optB88-vdW run on NiAs-type IrSn (space group P63/mmc), +0.5% biaxial strain in the (11-20) plane (remark: without LO-TO splitting) finished: highest optical phonon frequency at Γ = 164 1/cm
PBEsol+D3(BJ) run on Li2BeSiTe4 (space group I-4) finished: ΔE_f = -0.43 eV per atom
r2SCAN+SOC run on HfMo2SiC4 (space group P3m1) finished: ΔE_f = 0.09 eV per atom
MACE-MPA-0 (machine-learned potential) run on Pd2Pt2Al (space group C2/m) finished: frequency of the lowest Γ-point optical mode (negative values denote imaginary frequencies) = 78.96 1/cm
LDA run on HfTaNb4N6 (space group P-6m2) finished: electronic density of states near the Fermi level (within about 0.4 eV) = 0.246 states/eV per atom
r²SCAN run on TaAlRu3 (space group Cmcm) finished: electronic density of states near the Fermi level (within about 0.2 eV) = 0.530 states/eV per atom
HSE06 run on CuSi (space group Immm), at 10 GPa (remark: doubtful) finished: ⟨v_F⟩ = 9.928 10⁵ m/s
HISS run on Sn5Ge2Si3 (space group R3m), at 3 GPa finished: V/N = 26.2 Å^3/atom
PBEsol run on BaAuCd3 (space group I4mm) finished: bulk modulus B = 51 GPa
r²SCAN run on Cs2K2OCl2 (space group I4/mmm) (remark: doubtful) finished: hole effective mass m_h* harmonically averaged over directions = 1.716 m_0
HSE06 run on In2AlAs2Sb (space group Imm2) (remark: doubtful: it includes the strain energy of another functional's geometry) finished: ΔE_f = -0.34 eV per atom
PBEsol run on Cs2CdCl3I (space group I4mm) finished: static k value = 9.1
r2SCAN+D4 run on GaS (space group R3m), +1.5% biaxial strain in the (0001) plane finished: E_strained − E_unstrained = 4.250 meV atom⁻¹, direction-averaged in-plane stress σ_ip (positive for tension) = 2.049 GPa
r²SCAN run on YTa2Ni2 (space group I4/mmm) finished: V/N = 17.9 Å^3/atom
HSE06 run on Sr2CaAl (space group P4/mmm) finished: electronic density of states near the Fermi level (within about 0.2 eV) = 0.492 states/eV per atom, ⟨v_F⟩ = 4.429 10⁵ m/s
HSE06 run on YTiRuAg (space group P4mm) (remark: without LO-TO splitting) finished: highest optical phonon frequency at Γ = 279 1/cm
r2SCAN+D4 run on Ca6Mg2O (space group Fm-3m) finished: electronic density of states near the Fermi level (within about 0.2 eV) = 0.722 states/eV per atom
HSE06 run on MgSnO3 (space group P2_1/m), -2.4% uniaxial strain along [010], other dimensions held (remark: without LO-TO splitting) finished: highest optical phonon frequency at Γ = 748 1/cm
PBEsol run on YHf2N3 (space group P-3m1), +2% uniaxial strain along [0001] finished: electronic density of states near the Fermi level (within about 0.2 eV) = 0.256 states/eV per atom, E_strained − E_unstrained = 5.537 meV atom⁻¹, uniaxial stress (tension positive) = 7.170 GPa
HSE06+D3(BJ) run on CuC4N2H4Cl2 (space group C2/m), at 3 GPa finished: net magnetic moment μ = 0.08 Bohr magnetons per atom
TASK run on Ga4C2SSe (space group I-4) finished: calculated direct band gap = 2.409 eV
r2SCAN+D3(BJ)-ATM+SOC run on W4Ti3 (space group R3m) finished: calculated E_gap = 0.00 eV
HSE06 run on Na2AlGaS4 (space group I-42m) finished: calculated direct band gap = 4.226 eV
r²SCAN run on Sr2AgAl (space group Fm-3m), on the lattice of Sr2AgZn finished: electron-phonon coupling constant λ = 0.454, electron mean free path (EMFP) at room temperature = 4.545 nm
HSE06 run on Cs2Rb2TeHI (space group Imm2) finished: maximum zone-centre phonon frequency ω_max of the modelled cell = 656.5 1/cm, enthalpy of mixing ΔH_mix from the I4mm end members Cs4TeHI and Rb4TeHI = 6.501 meV atom⁻¹
r2SCAN+SOC run on Ca2Ag3 (space group P-3m1) finished: V/N = 26.1 Å^3/atom
HSE06 run on Ti6Ga2C (space group P4/mmm), -1% uniaxial strain along [001] finished: calculated E_gap = 0.00 eV
SevenNet-0 (machine-learned potential) run on Co2NiSi3P6 (space group C2), +1.2% biaxial strain in the (010) plane (remark: doubtful: it relaxed to a cell whose proportions differ from the given one's by over 8%) finished: E_strained − E_unstrained = 1.929 meV atom⁻¹, direction-averaged in-plane stress σ_ip (positive for tension) = 1.635 GPa
HSE06 run on Na2PoI6 (space group I4/m) finished: calculated E_gap = 2.54 eV
PBEsol run on chalcopyrite CuGaS2 (space group I-42d) finished: V/N = 18.3 Å^3/atom; vs experiment: volume 18.72 Å³/atom (diffraction)
PBEsol run on Rb2I2BrCl (space group Cm), +1.12% shear strain between [001] and [010] finished: E_strained − E_unstrained = 0.141 meV atom⁻¹, shear stress component = 0.097 GPa
r2SCAN+rVV10 run on LiRbS (space group P42/mmc) finished: calculated E_gap = 1.91 eV